Calculated properties

PET-MAD-S 1.6 (machine-learned potential) gives Pb3S2Se (P-3m1) a shear modulus (Hill average) of 25.54 GPa, a Young's modulus (Hill average) of 66.07 GPa, an elastic constant C11 of 86.32 GPa, an elastic constant C12 of 30.89 GPa, an elastic constant C13 of 43.10 GPa and an elastic constant C33 of 72.72 GPa.
PET-MAD-S 1.6 (machine-learned potential) predicts that AuCuSn2 (P-3m1) has a shear modulus (Hill average) of 27.75 GPa, a Young's modulus (Hill average) of 74.86 GPa, an elastic constant C11 of 111.8 GPa, an elastic constant C12 of 71.64 GPa, an elastic constant C13 of 55.75 GPa and an elastic constant C33 of 154.8 GPa.
PET-OMat-S (machine-learned potential) gives Hf4C3N (Pm-3m) a shear modulus (Hill average) of 183.8 GPa, a Young's modulus (Hill average) of 441.5 GPa, an elastic constant C11 of 523.2 GPa, an elastic constant C12 of 107.5 GPa and an elastic constant C44 of 169.3 GPa.
DFT-PBEsol predicts that FeAs2 (Pnnm) (on the lattice of RuAs2) has a shear modulus (Hill average) of 90.23 GPa, a Young's modulus (Hill average) of 200.6 GPa, a Poisson's ratio (Hill average) of 0.112, a longitudinal speed of sound in a polycrystal of 5.482 km/s and a transverse speed of sound in a polycrystal of 3.624 km/s.
PET-OMat-S (machine-learned potential) predicts that ZrCo3P2 (P6/mmm) has a shear modulus (Hill average) of 77.19 GPa, a Young's modulus (Hill average) of 204.9 GPa, an elastic constant C11 of 305.4 GPa, an elastic constant C12 of 121.9 GPa, an elastic constant C13 of 143.1 GPa and an elastic constant C33 of 366.6 GPa.
EAM (force field) predicts that B2 cobalt aluminide has a shear modulus (Hill average) of 30.34 GPa, a Young's modulus (Hill average) of 84.52 GPa, an elastic constant C11 of 140.6 GPa, an elastic constant C12 of 126.8 GPa, an elastic constant C44 of 71.43 GPa and a Poisson's ratio (Hill average) of 0.393. In experiments on it, the Young's modulus is 294 GPa (B2).
PET-OMat-S (machine-learned potential) predicts that WVO4 (Cmmm) (remark: doubtful: it relaxed to a cell whose proportions differ from the given one's by over 8%) has a shear modulus (Hill average) of 81.42 GPa, a Young's modulus (Hill average) of 216.4 GPa, a Poisson's ratio (Hill average) of 0.329, a longitudinal speed of sound in a polycrystal of 6.654 km/s, a transverse speed of sound in a polycrystal of 3.361 km/s and an elastic Debye temperature of 497.4 K.
EAM (force field) predicts that L12 FePd3 has a shear modulus (Hill average) of 58.63 GPa, a Young's modulus (Hill average) of 160.0 GPa, an elastic constant C11 of 242.1 GPa, an elastic constant C12 of 174.0 GPa, an elastic constant C44 of 84.29 GPa and a Poisson's ratio (Hill average) of 0.364. In the lab, FePd3 (Pm-3m) shows a C11 of 206 GPa (L12 ordered (Cu3Au type), 80 K) and a C44 of 90 GPa (L12 ordered (Cu3Au type), 80 K).
MACE-MPA-0 (machine-learned potential) gives Li3ScAs2Mo2O14 (P-1) a shear modulus (Hill average) of 35.59 GPa, a Young's modulus (Hill average) of 90.69 GPa, a Poisson's ratio (Hill average) of 0.274, a longitudinal speed of sound in a polycrystal of 5.482 km/s, a transverse speed of sound in a polycrystal of 3.058 km/s and an elastic Debye temperature of 436.5 K.
SevenNet-l3i5 (machine-learned potential) gives Hg5S2Se2Te (Imm2) a shear modulus (Hill average) of 12.58 GPa, a Young's modulus (Hill average) of 34.31 GPa, a Poisson's ratio (Hill average) of 0.363, a longitudinal speed of sound in a polycrystal of 2.814 km/s, a transverse speed of sound in a polycrystal of 1.304 km/s and an elastic Debye temperature of 140.2 K.
PET-OMAD-S (machine-learned potential) gives InGaPSb (P3m1) (on the lattice of InGaAsSb) a shear modulus (Hill average) of 23.57 GPa, a Young's modulus (Hill average) of 59.33 GPa, an elastic constant C11 of 70.23 GPa, an elastic constant C12 of 27.96 GPa, an elastic constant C13 of 19.50 GPa and an elastic constant C33 of 96.11 GPa.
PET-OMat-S (machine-learned potential) gives CoPdSi2 (P4/mmm) a shear modulus (Hill average) of 23.85 GPa, a Young's modulus (Hill average) of 68.28 GPa, an elastic constant C11 of 206.0 GPa, an elastic constant C12 of 151.4 GPa, an elastic constant C13 of 142.3 GPa and an elastic constant C33 of 207.7 GPa.